DFT results

As measured, SiO2 (P41212) at ambient pressure has a volume of 14.11 Å³/atom (10 K, diffraction). Vashishta (force field) gives low cristobalite (silica) (under an applied pressure of 3 GPa) a volume of 12.1 Å³ per atom.

In experiments on unstrained ZnS (F-43m), the volume is 19.78 Å³/atom (diffraction). MACE-MPA-0 (machine-learned potential) gives zinc-blende ZnS in F-43m (-1.5% uniaxial strain along [111]) a volume of 20.0 Å³ per atom.

When unstrained SiC (P63mc) is measured, the volume is 10.34 Å³/atom (diffraction). Tersoff (force field) predicts that 2H-silicon carbide in P6_3mc (biaxial ε_∥ = +0.8%, (0001) plane) has a volume of 10.5 Å³ per atom.

As measured, unstrained PbSe (Fm-3m) has a volume of 28.67 Å³/atom (298 K, diffraction). DFT (LDA) gives clausthalite (lead selenide) (+4.5% strain applied along the [001] axis) a volume of 28.5 Å³ per atom.

Measurements on unstrained Mo (Im-3m) find a volume of 15.58 Å³/atom (diffraction). spline MEAM (force field) predicts that bcc molybdenum (biaxial ε_∥ = +1.6%, (001) plane) has a volume of 16.2 Å³ per atom.

DFT (PBE) predicts that RbKF2 in P4/mmm has a volume of 21.9 Å³ per atom.

Measurements on CaCl2 (Pnnm) find a volume of 28.09 Å³/atom (diffraction). PET-OMAD-S (machine-learned potential) predicts that hydrophilite (calcium chloride) (remark: doubtful) has a volume of 27.7 Å³ per atom.

In experiments on CaCN2 (R-3m), the volume is 14.54 Å³/atom (diffraction). BLYP predicts that calcium cyanamide (CaCN2) in R-3m has a volume of 15.2 Å³ per atom.